[HSE06] orthorhombic Ti3Pr2O8Br2 (space group Pbcn) (remark: 4f levels left out): calculated electronic band gap = 4.1 eV
[r2SCAN] triclinic Ag2C3Se3 (space group P-1): calculated electronic band gap = 0.0 eV
[HSE06] trigonal NbRb2F6 (space group P-3m1): calculated electronic band gap = 2.4 eV
[r2SCAN+rVV10] trigonal AlGeSb (space group P-3m1): calculated electronic band gap = 0.0 eV
[HSE06] rhombohedral BiAsTe3 (space group R3m): calculated electronic band gap = 0.7 eV
[an optimally tuned hybrid with spin-orbit coupling] tetragonal Ga2SiTe (space group I-42d): calculated electronic band gap = 1.2 eV
[HSE06] tetragonal Nb2CeSr2N6 (space group I4/mmm): calculated electronic band gap = 1.6 eV
[HSE06] trigonal ScY2N3 (space group P-3m1): calculated electronic band gap = 1.0 eV
[HSE06] triclinic Sc6LuLa17O36 (space group P1): calculated electronic band gap = 5.6 eV
[HSE06+D3] rhombohedral VSe7F48 (space group R-3): calculated electronic band gap = 1.2 eV
[HSE06] orthorhombic ZnK2Te2 (space group Ibam): calculated electronic band gap = 2.9 eV; vs measured: band gap = 3.0 eV (powder, optical)
[HSE06] Li5TaO5 (space group C2/m): calculated electronic band gap = 5.4 eV
[r2SCAN+rVV10] Y3ThBi4 (space group Cmmm): calculated electronic band gap = 0.0 eV
[r2SCANh] cubic ordered Hg0.75Cd0.25Te (space group P-43m): calculated electronic band gap = 0.3 eV
[r2SCAN+rVV10] monoclinic Sc2CaTe4 (space group P2/m): calculated electronic band gap = 0.5 eV
[HSE06] monoclinic TaLaCa2O6 (space group P2_1): calculated electronic band gap = 5.9 eV
[HSE06] monoclinic CrBaTeO6 (space group C2): calculated electronic band gap = 2.9 eV
[DD-RSH-CAM] orthorhombic TiSc2O5 (space group Cmc2_1): calculated electronic band gap = 6.5 eV
[HSE06] orthorhombic ordered Ba2Ge0.5Si0.5S4 (space group Pmc2_1): calculated electronic band gap = 3.6 eV
[HSE06] Cs2NaGdCl6 (space group Fm-3m): calculated electronic band gap = 6.3 eV
[r2SCAN] tetragonal Al4Ir3Fe (space group P4/mmm): calculated electronic band gap = 0.0 eV
[r2SCAN] hexagonal Al3OsCa2 (space group P6_3/mmc): calculated electronic band gap = 0.0 eV
[an optimally tuned hybrid with spin-orbit coupling] rutile SnO2: calculated electronic band gap = 3.6 eV; vs measured: band gap = 3.6 eV (300 K, optical)
[HSE06] orthorhombic ZrSrTe3 (space group Pnma): calculated electronic band gap = 0.0 eV
[HSE06] trigonal Mo2ZrO8 (space group P-3m1): calculated electronic band gap = 4.6 eV
[r2SCANh] monoclinic Mo8SnZr3O32 (space group C2): calculated electronic band gap = 4.0 eV
[PBEsol] Zr6Ni2N (space group C2/m): calculated electronic band gap = 0.0 eV
[HSE06] rhombohedral BaCs2P2O6 (space group R-3m): calculated electronic band gap = 6.0 eV
[HSE06] cubic TiCu3LiTe4 (space group P-43m): calculated electronic band gap = 1.8 eV; vs measured: band gap = 1.34 eV (powder, diffuse reflectance)
[G0W0 with spin-orbit coupling] wolframite InTaO4 (space group P2/c): calculated electronic band gap = 5.8 eV
[r2SCAN+U] Li3Ni4SbO8 (space group P-1): calculated electronic band gap = 3.0 eV
[PBEsol] YZrSb (space group I4/mmm): calculated electronic band gap = 0.0 eV